{"formula": "ZrRuCoAl", "sg": "F-43m", "xc": "AM05", "remark": "doubtful: it includes the strain energy of another functional's geometry", "formation energy from the elements [eV/atom]": -0.61}
{"formula": "Cu2HgSiSSe3", "sg": "Cm", "xc": "PET-OMat-S (machine-learned potential)", "volume [Å³ per atom]": 22.3}
{"formula": "niobium tin selenide NbSnSe4", "case": "atomically thin sheet, +1% biaxial strain in its plane", "xc": "LDA", "work function Φ [eV]": 5.73}
{"formula": "Ba2Sc2O5", "sg": "Pbam", "case": "at 8 GPa", "xc": "HSE06", "theoretical minimum direct band gap [eV]": 4.474, "median of the optical transition energies [eV]": 10.56}
{"formula": "cesium actinium sulfide CsAcS2", "sg": "P6_3/mmc", "xc": "SCAN+rVV10", "remark": "doubtful", "directionally averaged hole effective mass (harmonic mean) [m_0]": 1.397}
{"formula": "TaCaNO2", "sg": "P4/mmm", "xc": "LDA (VWN)", "electron effective mass [m_0]": 0.36}
{"formula": "MnMg4Se4Te", "sg": "I-4", "xc": "HSE06", "bulk modulus B [GPa]": 47}
{"formula": "Ca2RuAuO6", "sg": "R3", "xc": "PBEsol", "maximum local spin moment [Bohr magnetons]": 1.064}
{"formula": "CaH2", "sg": "P4/nmm", "xc": "r2SCAN", "bulk modulus B [GPa]": 45}
{"formula": "chromium aluminum fluoride CrAlF6", "sg": "R-3", "xc": "MACE-MPA-0 (machine-learned potential)", "lowest zone-center optical phonon frequency (negative if imaginary) [1/cm]": 87.56}
{"formula": "sodium lithium cobalt hydride Na2LiCoH6", "sg": "P-3m1", "xc": "PBEsol", "shear modulus (VRH average) [GPa]": 16.19, "isotropic Young's modulus in the Voigt–Reuss–Hill (VRH) scheme [GPa]": 38.80, "C11 [GPa]": 56.82, "C12 [GPa]": 11.62, "C13 [GPa]": -3.53}
{"formula": "wurtzite copper(I) hydride", "case": "+1.2% biaxial strain in the (0001) plane", "xc": "SevenNet-l3i5+D3(BJ) (machine-learned potential)", "volume [Å³ per atom]": 7.7, "observed": "unstrained CuH (P63mc): volume = 8.36 Å³/atom (diffraction)"}
{"formula": "indium scandium nitride InScN2", "sg": "P-3m1", "case": "P-3m1 order with 25% unlike pairs", "xc": "HSE06", "formation energy from the elements [eV/atom]": -0.89}
{"formula": "SnCu2SiP4", "sg": "Fmm2", "xc": "r2SCAN", "density [g/cm³]": 4.286, "⟨dNN⟩ [angstrom]": 2.294}
{"formula": "In2Pt4Ti3ZrSb2", "sg": "C2", "case": "on the lattice of ZrTi3Ni4In2Sb2", "xc": "HSE06", "theoretical band-gap energy [eV]": 1.48}
{"formula": "beta′-RuTa", "case": "-0.5% biaxial strain in the (100) plane", "xc": "r2SCAN", "volume [Å³ per atom]": 15.7, "observed": "unstrained RuTa (P4/mmm): volume = 15.37 Å³/atom (diffraction)"}